Calculated properties

At the HSE06 level, CsCuHfSe₃ in Cmcm shows a calculated direct band gap of 1.14 eV. Experimentally, it has a band gap of 1.2 eV (powder, diffuse reflectance).

At the HSE06 level, Re₃TcGa₂Al₂Si₄ in P4mm shows a calculated direct band gap of 1.36 eV and a calculated band-gap energy (incl. SOC) of 0.85 eV.

According to HSE06, CsIrO₃ in P6₃/mmc has a calculated direct band gap of 1.38 eV.

At the r2SCANh level, Sr2BeSb2 in P42/mcm shows a calculated direct band gap of 0.64 eV, a crystallographic density D_x of 4.72 g/cm^3 and an energy relative to competing phases of 51 meV atom⁻¹.

At the HSE06 level, NbSbO₄ in C2/c shows a calculated direct band gap of 3.33 eV and a calculated band-gap energy (incl. SOC) of 3.19 eV. Experimentally, NbSbO4 (Pna21) has a band gap of 3.1 eV (powder, diffuse reflectance).

According to HSE06, RbCuThSeS₂ in Cmcm has a calculated direct band gap of 2.81 eV.

At the r2SCAN+rVV10 level, AcNbO₄ in Cmc2₁ shows a calculated direct band gap of 3.23 eV.

According to HSE06, Se5S in C2 has a calculated direct band gap of 1.83 eV and a calculated band-gap energy (incl. SOC) of 1.66 eV.

According to HSE06, LaNdWO₆ in I4₁cd (remark: 4f levels left out) has a calculated direct band gap of 4.66 eV and a calculated band-gap energy (incl. SOC) of 4.48 eV.

At the HSE06 level, YNb3O6 in P-62m shows a calculated direct band gap of 2.24 eV.

At the r2SCAN+rVV10 level, CdAl2SiAs4 in P-42m shows a calculated direct band gap of 0.71 eV.

At the HSE06 level, Hf₄As₈O₂₇ in P1 shows a calculated direct band gap of 4.27 eV and a calculated band-gap energy (incl. SOC) of 4.27 eV.

According to HSE06, N-Nb₂O₅ in C2/m has a calculated direct band gap of 3.47 eV and a calculated band-gap energy (incl. SOC) of 3.03 eV. Experiment gives Nb2O5 (orthorhombic, Pbam) a band gap of 3.5 eV. Experiment gives Nb2O5 (phase not stated) a band gap of 3.4 eV (approximate).

According to r2SCAN, Ba₂Zn(BO₃)F₃ in R3m has a calculated direct band gap of 5.42 eV.

According to HSE06, SrIn₂As₂ in P6₃/mmc has a calculated direct band gap of 0.19 eV and a calculated band-gap energy (incl. SOC) of 0.16 eV.

According to HSE06, In2AlN3 in Cmc21 has a calculated direct band gap of 2.10 eV.

At the HSE06 level, RbNaCa2I6 in R-3 shows a calculated direct band gap of 5.13 eV.

At the HSE06 level, T-YTaO₄ shows a calculated direct band gap of 6.38 eV. Measurements on YTaO4 (C2/c) find a band gap of 5.0 eV (transmittance).

At the r2SCAN+rVV10 level, B₂AsP in Pna2₁ shows a calculated direct band gap of 1.30 eV.

At the HSE06 level, Cs₂(SH)(SeH) in P4₂/m shows a calculated direct band gap of 4.27 eV and a calculated band-gap energy (incl. SOC) of 4.24 eV.

At the HSE06 level, PbP₂O₇ in P1̄ shows a calculated direct band gap of 4.11 eV and a calculated band-gap energy (incl. SOC) of 4.07 eV.

At the HSE06 level, Y₂MgSe₄ in Fd3̄m shows a calculated direct band gap of 2.18 eV and a calculated band-gap energy (incl. SOC) of 2.04 eV.

At the HSE06 level, Ca₁₀As₂S₇ in P2₁/c shows a calculated direct band gap of 1.86 eV and a calculated band-gap energy (incl. SOC) of 1.85 eV.

At the r2SCAN level, CuAl₂PN₄ in I4̄2m shows a calculated direct band gap of 3.00 eV.

At the HSE06 level, OsSeS in Pmn2₁ shows a calculated direct band gap of 1.12 eV and a calculated band-gap energy (incl. SOC) of 0.66 eV.

According to HSE06, Nd₂MgSiO₆ in R3̄ (remark: 4f levels left out) has a calculated direct band gap of 6.01 eV and a calculated band-gap energy (incl. SOC) of 5.81 eV.

At the HSEsol level, Ag2MgGeSe4 in I-4 shows a calculated direct band gap of 1.53 eV, a calculated band-gap energy (incl. SOC) of 1.47 eV, a crystallographic density D_x of 5.20 g/cm^3 and an energy relative to competing phases of 7 meV atom⁻¹.

According to HSE06, SrAg₂SiS₄ in I222 has a calculated direct band gap of 2.09 eV.

At the HSE06 level, CuCrHfS4 in Imma shows a calculated direct band gap of 1.11 eV and a calculated band-gap energy (incl. SOC) of 1.11 eV.

At the HSE06 level, In4SbAsP2 in I-4 shows a calculated direct band gap of 0.75 eV and a calculated band-gap energy (incl. SOC) of 0.65 eV.

According to HSE06, alpha-AgVO₃ has a calculated direct band gap of 3.18 eV.

According to HSE06, Ba₆Ga₁₀Al₂O₂₃(O₂) in C2 has a calculated direct band gap of 5.04 eV and a calculated band-gap energy (incl. SOC) of 5.04 eV.